P2Sr2Zn (Cmc21, #36) | r2SCAN+rVV10 | theoretical least direct gap slope with log volume -2.44 eV | hydrostatic bulk modulus 51.4 GPa
Se4Ti2V (C2/m, #12) | r²SCAN | theoretical least direct gap slope with log volume 1.36 eV | log moment slope with log volume 1.01 | hydrostatic bulk modulus 67.1 GPa
Ni3Sb4O6F6 (I-43m) | r2SCAN+U | theoretical least direct gap slope with log volume 4.74 eV | log moment slope with log volume 0.03 | hydrostatic bulk modulus 84.0 GPa
Cu2F8Ge (C2/m, #12) | r2SCAN+rVV10 | theoretical least direct gap slope with log volume 0.88 eV | log moment slope with log volume 0.08 | hydrostatic bulk modulus 33.3 GPa
Ba2Se5Si (Cm, #8) | r2SCAN+rVV10 | theoretical least direct gap slope with log volume 2.67 eV | hydrostatic bulk modulus 31.5 GPa
GeO6Sc2Zn (R3, #146) | r²SCAN | theoretical least direct gap slope with log volume -7.62 eV | hydrostatic bulk modulus 143 GPa
AlInSb2 (P-4m2, #115) | r2SCAN+rVV10 | theoretical least direct gap slope with log volume -7.05 eV | hydrostatic bulk modulus 51.6 GPa
BaCu2Sb2Se6 (P-1, #2) | r2SCAN+rVV10 | theoretical least direct gap slope with log volume 1.38 eV | hydrostatic bulk modulus 13.7 GPa
AlMgO4Sc (R3m, #160) | r²SCAN | theoretical least direct gap slope with log volume -6.65 eV | hydrostatic bulk modulus 180 GPa [experiment: AlMgO4Sc (rhombohedral YbFe2O4-type layered, R-3m): bulk modulus 143 GPa (300 K, high-pressure synchrotron powder XRD)]
As3Ge2Si (C2/m, #12) | r2SCAN+rVV10 | theoretical least direct gap slope with log volume 4.24 eV | hydrostatic bulk modulus 22.7 GPa
AcS2Tl (R-3m, #166) | r2SCAN+rVV10 | theoretical least direct gap slope with log volume 2.10 eV | hydrostatic bulk modulus 42.2 GPa
CoGa3Sm8 (P63mc, #186) | r²SCAN (remark: 4f levels left out; 4f moments left out) | theoretical least direct gap slope with log volume 0.62 eV | log moment slope with log volume 4.82 | hydrostatic bulk modulus 49.4 GPa